* Rh6Al2B [Fm-3m]: LAK calculated band gap 0.00 eV
* MoPt4 [I4/m], +1% (001) biaxial strain: HSE calculated band gap 0.00 eV
* LiAgPb2Br6 [R3], keeping the LiAgPb2Cl6 lattice: DFT-LDA calculated band gap 2.51 eV
* Y3N2 [C2/m]: r²SCAN calculated band gap 0.00 eV
* Ti3TaMoAl [I4/mmm]: GGA-PBEsol calculated band gap 0.00 eV
* wurtzite cadmium monosulfide, +1.5% (0001) biaxial strain: TASK calculated band gap 2.63 eV [observed: unstrained CdS (P63mc): band gap 2.5 eV]
* barium zirconium oxide [I4/mcm]: r²SCAN calculated band gap 3.75 eV [observed: BaZrO3 (cubic perovskite, Pm-3m): band gap 5.3 eV]
* MoSi [P4/nmm]: PBEsol+DMFT calculated band gap 0.00 eV
* Ca4PdPtAu2P4 [Imm2]: HSE calculated band gap 0.00 eV
* TaTiW [Imma]: HISS calculated band gap 0.00 eV
* LiCaCl3 [R3c]: GGA-PBEsol calculated band gap 5.79 eV
* lanthanum sulfobromide [Pmmn], keeping the DySBr lattice: rVV10+SOC calculated band gap 2.25 eV
* Cd5SeTe4 [I-4m2]: HSE calculated band gap 1.43 eV [observed: Cd5SeTe4 (alloy, F-43m): band gap 1.43 eV (photoluminescence)]
* SnHfO3 [R3m]: HSE calculated band gap 3.74 eV
* CoCu2In2 [P3m1], under 8 GPa: GGA-PBEsol calculated band gap 0.00 eV
* AlN [P42/mnm], +1% biaxial strain in the (110) plane: B3PW91 calculated band gap 5.46 eV [observed: unstrained AlN (2H, P63mc): band gap 6.2 eV (300 K)]
* HfMoSi [P-62m], keeping the TaMoSi lattice: HISS calculated band gap 0.00 eV
* CSi5 [C2/m]: optB88-vdW (remark: doubtful: so small a gap may close between the k-points) calculated band gap 0.03 eV
* CsHgInCl6 [P312]: HSE12 calculated band gap 4.62 eV
* In4Ga2P3As3 [P3m1], under 2 GPa: GW (G0W0 from HSE06) calculated band gap 1.14 eV
* BaCuGa [P-6m2]: vdW-DF3-opt1 calculated band gap 0.00 eV
* In5AlN6 [P-4m2]: DFT-LDA (remark: doubtful: the gap is so narrow that the bands may be crossed or inverted) calculated band gap 0.08 eV
* BeHg2ZnTe4 [Pmm2]: GW (G0W0 from r2SCAN) calculated band gap 1.26 eV
* AgAl2B6 [P6/mmm]: GGA-PBEsol calculated band gap 0.00 eV
* MgScZr [P3m1]: GGA-PBEsol calculated band gap 0.00 eV
* IrSF [P3m1]: PBEsol+D3(BJ)-ATM+SOC calculated band gap 0.81 eV
* Cu2HgSiSeS2Te [Cm], -0.5% uniaxial strain along [100]: HSE calculated band gap 1.19 eV
* BaMnZnF6 [P312]: rMS-RPBEl calculated band gap 2.85 eV
* HfNiRhIn [F-43m]: GGA-PBEsol calculated band gap 0.00 eV
* lead hafnium oxide [R3m]: DFT-LDA calculated band gap 2.92 eV [observed: PbHfO3 (perovskite, Pbam): band gap 3.4 eV (optical measurement)]
* carbon [Fd-3m], -2.4% strain applied along the [111] axis: r²SCAN calculated band gap 4.33 eV [observed: unstrained C (diamond, Fd-3m): band gap 5.4 eV (300 K)]
* Au2SbSn [Pm]: HSE calculated band gap 0.00 eV